First-principles data

- 2H β-CuCNS: HSE06 computed largest eigenvalue gap in the neighborhood of the Fermi level 3.102 eV, computed electronic gap between occupied and empty levels 3.102 eV [lab value: band gap = 3.6 eV]
- CuRbCl₃ (C2/c, no. 15): HSE06 computed largest eigenvalue gap in the neighborhood of the Fermi level 2.805 eV, computed electronic gap between occupied and empty levels 2.607 eV, largest atomic spin magnetic moment 0.656 μB
- chalcopyrite AlAgSe₂, cobalt atom occupying an aluminum lattice site, 25% Co: HSE06 computed largest eigenvalue gap in the neighborhood of the Fermi level 1.856 eV, computed electronic gap between occupied and empty levels 0.000 eV, largest atomic spin magnetic moment 2.509 μB [lab value: undoped AlAgSe2 (I-42d): band gap = 2.55 eV]
- hexagonal perovskite NiBaO₃, selenium atom occupying a nickel lattice site, 1 in 6: r2SCAN+rVV10 computed largest eigenvalue gap in the neighborhood of the Fermi level 0.968 eV, computed electronic gap between occupied and empty levels 0.968 eV